Calculated properties

| Crystal | Symmetry | Functional | Average volume per atom [Å3/atom] | lab value |
|---|---|---|---|---|
| BaMgSbF | P4/nmm | HSE06 hybrid DFT | 26.1 | - |
| Sr2Pd3O8 | C2/m | DFT (PBE) | 14.2 | - |
| Ag3PSe4 | I-4, #82 | vdW-DF-cx | 21.2 | - |
| brannerite-type zinc metavanadate | - | r2SCAN meta-GGA | 11.1 | ZnV2O6 (C2): volume = 11.07 Å³/atom (diffraction) |
| Li4Ag2In | C2/m, #12 | r2SCAN+rVV10 | 17.0 | - |
| SrLa2Hg6 | P6/mmm, #191 | r2SCAN meta-GGA | 27.1 | - |
| YbPtIn | Pnma, #62 | r2SCAN meta-GGA | 21.8 | - |
| TbTe3 (terbium tritelluride) | Cmcm, #63 | r2SCAN+rVV10 | 30.1 | - |
| NaMg2CoH4 | I-42m, #121 | DFT (PBE) | 10.5 | - |
| NaMn2O4 | Imma, #74 | r2SCAN+U | 11.2 | - |
| MnNbCl6 | R-3 | r2SCAN+U+rVV10 | 23.0 | - |
| TaNbI8 | Cc, #9 | r2SCAN+D4 | 37.2 | - |
| HoOI | P4/nmm, #129 | r2SCAN+rVV10 | 23.1 | - |
| Lu6FeSn2 | P-62m | r2SCAN meta-GGA | 25.4 | - |
| NiVS2 | P2/c | r2SCAN meta-GGA | 14.8 | - |
| CuZnFe4O8 | Cm, #8 | r2SCAN+U | 10.7 | - |
| Rb3Mg2Cl4F7 | I4/mmm | r2SCAN+rVV10 | 19.2 | - |
| YCuSe2 | P3m1, #156 | HSE06 hybrid DFT | 23.5 | - |
| CrB3 | R-3m | DFT (PBE) | 7.5 | - |
| Th2Co15Ni2 | R-3m | r2SCAN meta-GGA | 13.0 | - |
| Cs2CdIBr3 | P4/nmm, #129 | r2SCAN+rVV10 | 39.6 | - |
| Gd3CoGa5 | P-62m | r2SCAN meta-GGA | 20.2 | - |
| Sr2ThO4 | I4/mmm | r2SCAN+rVV10 | 18.8 | - |
| Mg7TaN2 | P-6m2, #187 | r2SCAN meta-GGA | 17.1 | - |
| Ca5Ir2Ge | I4/mcm, #140 | r2SCAN meta-GGA | 25.7 | - |
| Zr2TiPb | Fm-3m, #225 | DFT (PBE) | 21.9 | - |
| CsPdTl | P4/nmm | r2SCAN meta-GGA | 34.9 | - |
| chalcopyrite silver indium selenide | - | r2SCAN meta-GGA | 28.1 | volume = 27.00 Å³/atom (diffraction) |
| KNi4Be2As2 | I4/mmm, #139 | r2SCAN meta-GGA | 14.6 | - |
| Zr2Co2PbTe | I-42d | r2SCAN meta-GGA | 19.0 | - |
| Na2Sn3Br8 | C2/m, #12 | r2SCAN+rVV10 | 31.8 | - |
| half-Heusler MgPtSb | F-43m | r2SCAN meta-GGA | 20.8 | - |